Computed values

Formula	Space group	Case	Method	Average volume per atom [A^3/atom]	experimental value
Mn2Ti3Sn(PO4)6	R3, No. 146	-	HSE06	12.6	-
rubidium strontium fluoride	R3c, No. 161	-	r2SCAN+rVV10	20.0	-
NiSn	P63/mmc, No. 194	-	r2SCAN	17.0	volume = 18.18 Å³/atom (diffraction)
Th2PbC2	C2/c, No. 15	-	r2SCAN	22.5	-
AuGa	Pm-3m, No. 221	-	r2SCAN	17.5	AuGa (Pnma): volume = 17.14 Å³/atom (diffraction)
γ-CuI	F-43m	-	r2SCAN	27.3	volume = 29.08 Å³/atom (diffraction)
Na2MgMnO4	P2/c	-	r2SCAN+U	10.1	-
Li2MnTeO6	R3, No. 146	-	r2SCAN+U	9.4	-
Mg2ZnP2	Ibca, No. 73	-	r2SCAN	20.4	-
BaAg2SiTe4	I222, No. 23	-	r2SCAN+rVV10	31.5	-
Sc2MgH2	I4/mmm, No. 139	-	r2SCAN	14.6	-
Y4Zr3O12	P1, No. 1	no spin	r2SCAN	13.1	-
Y3CuSiS7	P63, No. 173	-	r2SCAN	20.1	-
TaRu7	P-6m2, No. 187	-	r2SCAN	14.0	-
Mg2HgZnS4	I-42m, No. 121	-	r2SCAN	22.6	-
yttrium trinitrate	R3, No. 146	-	r2SCAN	18.5	-